Comparing methods with experiment: volume

Ca11Re4O24 (I41). Calculations give 12.68 Å³/atom with r²SCAN. In the lab it is 12.64 Å³/atom (diffraction).

Sr4Sn2Se9 (Pbam). Calculations give 27.73 Å³/atom with r²SCAN+rVV10. Measurements give 27.64 Å³/atom (293 K, diffraction).

C6H4Cl8N2P4 (P21/c). Calculations give 18.28 Å³/atom with r²SCAN+rVV10. Measurements give 18.60 Å³/atom (100 K, diffraction).

TbRh2Ge2 (I4/mmm). Calculations give 17.79 Å³/atom with MACE-MPA-0 (machine-learned potential), 17.4 Å³/atom with r²SCAN and 17.13 Å³/atom with PBEsol. In the lab it is 17.43 Å³/atom (diffraction).

UOs3B2 (P6/mmm). Calculations give 13.17 Å³/atom with r²SCAN and 13.27 Å³/atom with PBE. Experiment gives 13.10 Å³/atom (diffraction).

KTeF5 (Pbcm). Calculations give 16.43 Å³/atom with r²SCAN+rVV10 and 17.32 Å³/atom with r²SCAN. In the lab it is 17.48 Å³/atom (diffraction) and 17.39 Å³/atom (diffraction).

C6H16BrN (P21). Calculations give 8.76 Å³/atom with r²SCAN+rVV10. In the lab it is 9.36 Å³/atom (295 K, diffraction).

TbPtGe2 (Immm). Calculations give 19.75 Å³/atom with PBE and 19.34 Å³/atom with r²SCAN. In the lab it is 19.27 Å³/atom (diffraction) and 19.14 Å³/atom (diffraction).

C10H6Cu2N4 (C2/c). Calculations give 11.18 Å³/atom with r²SCAN+rVV10. Experiment gives 11.91 Å³/atom (100 K, diffraction).

CN2S2Cl (P21/c). Calculations give 18.45 Å³/atom with r²SCAN+D4. In the lab it is 18.85 Å³/atom (180 K, diffraction) and 18.68 Å³/atom (180 K, diffraction).

RbNiBr3 (P63/mmc). Calculations give 28.16 Å³/atom with r²SCAN+rVV10, 29.32 Å³/atom with r²SCAN and 30.35 Å³/atom with PBE. Experiment gives 28.40 Å³/atom (diffraction).

AsPO4 (Pnma). Calculations give 12.53 Å³/atom with r²SCAN+D4, 12.39 Å³/atom with r²SCAN+rVV10 and 11.52 Å³/atom with LDA. In the lab it is 12.71 Å³/atom (diffraction).